## tetragonal Cs3FeO4 in I4/mmm, No. 139
SCAN+rVV10 results
remark: doubtful: it includes the strain energy of another functional's geometry
energy of formation: -1.48 eV per atom

## hexagonal Ti2S in P63/mmc, No. 194
r²SCAN-L results
density of states within about 0.2 eV of the Fermi level: 0.749 states/eV per atom

## orthorhombic Ag2BiSbS2Cl4 in Amm2, No. 38
PET-MAD-S 1.6+D3(BJ) (machine-learned potential) results
remark: without LO-TO splitting
top optical phonon: 309 cm⁻¹

## LuScCu2O2Se2 in P4mm
GGA-PBEsol results
lowest optical phonon at the zone centre (negative if imaginary): 50.26 cm⁻¹
onset of strong absorption (10 per μm): 2.010 eV
reflectance at 589 nm: 36.46 %
refractive index at 589 nm: 3.884
extinction coefficient at 589 nm: 0.773
refractive index at 193 nm: 2.129

## orthorhombic Si4Ge3Sn in Pmm2, No. 25, ε_biax = +4.5% in the (010) plane, all other strains zero
GFN1-xTB (tight binding) results
energy relative to the unstrained cell: 44.69 meV/atom
mean in-plane stress, positive in tension: 5.751 GPa

## In3As2Sb in Immm, +2% biaxial strain in the (001) plane
PET-OMAD-S (machine-learned potential) results
volume: 24.7 Å³ per atom

## tetragonal Tl2MnSnTe4 in I-42m, No. 121, biaxial ε∥ = -2%, (001) plane
HSE results
largest spin moment on one atom: 4.483 μB

## cubic FeIr3 in Pm-3m, No. 221, +1.6% strain along [001], no Poisson relaxation
PBEsol+DMFT results
largest lasting moment of a d shell in the paramagnet: 0.946 μB
largest instantaneous moment of a d shell: 2.088 μB
mass enhancement of the quasiparticles: 1.471

## CaIrO3-type iron(III) oxide
MACE-MPA-0 (machine-learned potential) results
volume: 10.1 Å³ per atom
experimental value: Fe2O3 (R-3c): volume 10.06 Å³/atom (diffraction)

## tetragonal Ga3BP4 in I-42m, No. 121, pressure: 3 GPa
HSE results
theoretical band gap: 1.86 eV

## orthorhombic Ag2GeS3 in Cmc21, No. 36, biaxial ε∥ = +1.6%, (100) plane
r²SCAN results
mean electron mass: 0.17 electron masses

## hexagonal MnAl6Ga2 in P-62m, No. 189
HSE results
density of states within about 0.2 eV of the Fermi level: 0.268 states/eV per atom

## TaPt6Sn in P4/mmm
r²SCAN results
bulk modulus: 236 GPa

## tetragonal Li2GeCl4 in I4/mmm, No. 139
DFT-LDA results
mean electron mass: 0.23 electron masses

## trigonal CsCrS2O8 in P-3, No. 147
GGA-PBEsol results
density: 3.524 g/cm³
mean distance to the nearest neighbour: 1.652 Å
lattice constant a: 4.831 Å
lattice constant c: 8.789 Å
mean distance from the Cs site to its 6 nearest neighbours: 3.071 Å

## cubic Rh7Sn in Fm-3m, No. 225
GFN1-xTB (tight binding) results
bulk modulus: 212 GPa

## orthorhombic TiBi2Sb in Cmc21, No. 36, lattice parameters set to HfBi2Sb values
MACE-MPA-0 (machine-learned potential) results
bulk modulus: 50 GPa

## rhombohedral C3H12AlN in R3m, No. 160, lattice parameters set to C3H12GaN values
M06 results
theoretical smallest direct gap: 7.325 eV

## tetragonal MoZn in I4/mmm, No. 139
WC results
density of states within about 0.2 eV of the Fermi level: 0.385 states/eV per atom

## IrCo2NiAl4 in R-3m
DFT-LDA results
energy of formation: -0.73 eV per atom

## rhombohedral Mg2Hg3SSe4 in R3m, No. 160
r²SCAN results
theoretical band gap: 0.28 eV

## monoclinic AlSbSe in P21/m, No. 11, lattice parameters set to AlAsSe values
HSE06+D3 results
theoretical smallest direct gap: 2.028 eV

## tetragonal uranium diantimonide in P4/nmm, No. 129
r²SCAN results
remark: doubtful: the cells may be in different spin or electronic states, so their differences needn't come from the stated change
reflectance at 589 nm: 49.89 %
refractive index at 589 nm: 3.457
extinction coefficient at 589 nm: 2.780
refractive index at 193 nm: 1.554
extinction coefficient at 193 nm: 2.766

## CaIrO3-type Al2O3 in Cmcm
r²SCAN results
lattice constant a: 2.647 Å
lattice constant b: 8.842 Å
lattice constant c: 6.961 Å
density: 4.156 g/cm³
mean distance to the nearest neighbour: 1.861 Å
experimental value: Al2O3 (phase not stated): density 3.98 g/cm³ (ceramic, 99.5% Al2O3)